Within DFT (r2SCAN), antimony replacing zinc in wurtz-stannite copper zinc silicon sulfide (1 of 4 replaced) is found to have a lattice parameter a of 7.584 angstrom, a lattice constant b of 6.336 angstrom, a c of 6.153 angstrom, an avg. dopant–NN distance (4 neighbors) of 2.737 angstrom and a per-atom volume change ΔV/V_0 of 3.151 %.
Hafnium replacing titanium (6-fold site) in Ti₄C₃Bi (P6₃/mmc) (3.12% Hf substitution) was studied in DFT (r2SCAN), where its lattice parameter a equals 3.181 angstrom, its c equals 23.74 angstrom, its avg. dopant–NN distance (6 neighbors) equals 2.276 angstrom and its per-atom volume change ΔV/V_0 equals 0.709 %.
Within DFT (r2SCAN), Cu substituting for Fe in WFePd6 (P4/mmm) (1 in 4) is found to have a lattice parameter a of 3.888 angstrom, a c of 7.746 angstrom, an avg. dopant–NN distance (12 neighbors) of 2.777 angstrom and a per-atom volume change ΔV/V_0 of -0.135 %.
Within hybrid DFT (HSE06), carbon replacing oxygen (site 1 of 2) in ZnTa₂O₆ (zinc tantalate) (P4₂/mnm) (4.17% C substitution) is found to have a lattice parameter a of 4.759 angstrom, a c of 9.237 angstrom, an avg. dopant–NN distance (3 neighbors) of 2.143 angstrom and a per-atom volume change ΔV/V_0 of 1.117 %.
Within DFT (r2SCAN), tellurium replacing zinc in stannite copper zinc germanium sulfide (I-42m) (1 of 5 replaced) is found to have a lattice parameter a of 5.388 angstrom, a c of 10.51 angstrom, an avg. dopant–NN distance (4 neighbors) of 2.777 angstrom and a per-atom volume change ΔV/V_0 of 3.007 %.
Within DFT (r2SCAN), Be substituting for Mg in MgPdF6 (R-3) (1 in 4) is found to have a lattice parameter a of 4.941 angstrom, a c of 13.48 angstrom, an avg. dopant–NN distance (6 neighbors) of 2.000 angstrom and a per-atom volume change ΔV/V_0 of -1.030 %.
Hafnium replacing titanium (site 3 of 3) in Ru₆NbTa₂Ti₃ (Fmm2) (1 of 6 replaced) was studied in DFT (r2SCAN), where its lattice parameter a equals 6.241 angstrom, its lattice constant b equals 6.244 angstrom, its c equals 18.82 angstrom, its avg. dopant–NN distance (8 neighbors) equals 2.752 angstrom and its per-atom volume change ΔV/V_0 equals 1.277 %.
SrCd2SbBi (Cm) was studied in DFT (r2SCAN), where its lattice parameter a equals 8.318 angstrom, its lattice constant b equals 4.806 angstrom, its c equals 7.941 angstrom, its mass per unit volume equals 6.728 g/cm³, its average nearest-neighbor distance equals 3.027 angstrom and its mean separation ⟨d⟩ between cadmium and its 4 closest neighbors equals 2.956 angstrom.
Within hybrid DFT (HSE06), silicon replacing tin in cubic barium stannate (Pm-3m) (12.5% Si substitution) is found to have a lattice parameter a of 4.080 angstrom, an avg. dopant–NN distance (6 neighbors) of 1.881 angstrom and a per-atom volume change ΔV/V_0 of -2.999 %.
Manganese replacing zinc in ZnBa₂O₃ (C2/c) (1 of 4 replaced) was studied in hybrid DFT (HSE06), where its lattice parameter a equals 5.902 angstrom, its lattice constant b equals 11.40 angstrom, its c equals 12.55 angstrom, its avg. dopant–NN distance (4 neighbors) equals 2.028 angstrom and its per-atom volume change ΔV/V_0 equals 0.718 %.
Within DFT (r2SCAN), indium replacing germanium in GaMnGe (P4/nmm) (1 of 8 replaced) is found to have a lattice parameter a of 4.080 angstrom, a c of 5.925 angstrom, an avg. dopant–NN distance (9 neighbors) of 2.795 angstrom and a per-atom volume change ΔV/V_0 of 2.712 %.
Within DFT (r2SCAN), Y2ScInN4 (C2/m) is found to have a lattice parameter a of 22.01 angstrom, a lattice constant b of 3.364 angstrom and a c of 5.795 angstrom.
Within DFT (r2SCAN), Al₅Ni₃Co₂ (C2/m) is found to have a lattice parameter a of 12.19 angstrom, a lattice constant b of 4.005 angstrom, a c of 4.942 angstrom, a mass per unit volume of 6.157 g/cm³, an average nearest-neighbor distance of 2.438 angstrom and a lattice angle β of the conventional cell of 106.6 deg.
Within DFT (r2SCAN), K2AuBi (Cmcm) is found to have a lattice parameter a of 10.71 angstrom, a lattice constant b of 7.884 angstrom and a c of 6.727 angstrom. When K2AuBi (Cmcm) is measured, a = 10.632 Å (single crystal, single-crystal X-ray diffraction, on the paper's own axes).
Pt substituting for In in AgInTe2 (I-42d) (1 in 8) was studied in DFT (r2SCAN), where its lattice parameter a equals 6.501 angstrom, its c equals 12.62 angstrom, its avg. dopant–NN distance (4 neighbors) equals 2.606 angstrom and its per-atom volume change ΔV/V_0 equals -2.252 %.
Pd₈Ti (I4/mmm) was studied in DFT (r2SCAN), where its lattice parameter a equals 8.299 angstrom, its c equals 3.892 angstrom, its mass per unit volume equals 11.14 g/cm³, its average nearest-neighbor distance equals 2.724 angstrom and its min. internuclear distance equals 2.712 angstrom.
Within DFT (r2SCAN), TaLi₂O₃ (C2/m) is found to have a lattice parameter a of 5.231 angstrom, a lattice constant b of 8.788 angstrom and a c of 5.238 angstrom.
Within rev-vdW-DF2, TiSe₂ (titanium diselenide) (P-3c1) is found to have a lattice parameter a of 7.040 angstrom, a c of 11.96 angstrom, a mass per unit volume of 5.325 g/cm³, an average nearest-neighbor distance of 2.541 angstrom and an average layer spacing d_avg of 5.982 angstrom. When it is measured, a = 7.059, c = 11.993 Å (single crystal, 30 K, synchrotron single-crystal X-ray diffraction). When TiSe2 (hexagonal, P-3m1) is measured, the density is 5.26 g/cm³.
Within DFT (r2SCAN), Sn substituting for In (9-fold site) in CoAuIn3 (P3m1) (1 in 18) is found to have a lattice parameter a of 4.514 angstrom, a c of 5.543 angstrom, an avg. dopant–NN distance (9 neighbors) of 2.849 angstrom and a per-atom volume change ΔV/V_0 of 0.130 %.
1T-tantalum diselenide was studied in r2SCAN+D3(BJ), where its lattice parameter a equals 3.484 angstrom, its c equals 6.295 angstrom, its mass per unit volume equals 8.503 g/cm³, its average nearest-neighbor distance equals 2.591 angstrom and its mean separation ⟨d⟩ between tantalum and its 6 closest neighbors equals 2.591 angstrom. In experiments on TaSe2 (P-3m1), a = 3.48 Å (CdI2 type) and the density is 8.569 g/cm³ (1T).
Tungsten replacing silicon in 2H-silicon carbide (1 of 36 replaced) was studied in DFT (r2SCAN), where its lattice parameter a equals 3.088 angstrom, its c equals 5.059 angstrom, its avg. dopant–NN distance (4 neighbors) equals 2.035 angstrom and its per-atom volume change ΔV/V_0 equals 1.045 %.
Within DFT (r2SCAN), Sr substituting for K in KPtF6 (R-3m) (25% Sr) is found to have a lattice parameter a of 7.410 angstrom, a c of 7.237 angstrom, an avg. dopant–NN distance (12 neighbors) of 2.711 angstrom and a per-atom volume change ΔV/V_0 of -3.113 %.
Ir8Ni (I4/mmm) was studied in DFT (r2SCAN), where its lattice parameter a equals 8.106 angstrom, its c equals 3.825 angstrom, its mass per unit volume equals 21.10 g/cm³, its average nearest-neighbor distance equals 2.698 angstrom and its min. internuclear distance equals 2.698 angstrom.
Cadmium replacing copper in θ-CuAl₂ (I4/mcm) (12.5% Cd substitution) was studied in DFT (r2SCAN), where its lattice parameter a equals 6.060 angstrom, its c equals 4.899 angstrom, its avg. dopant–NN distance (10 neighbors) equals 2.678 angstrom and its per-atom volume change ΔV/V_0 equals 4.147 %.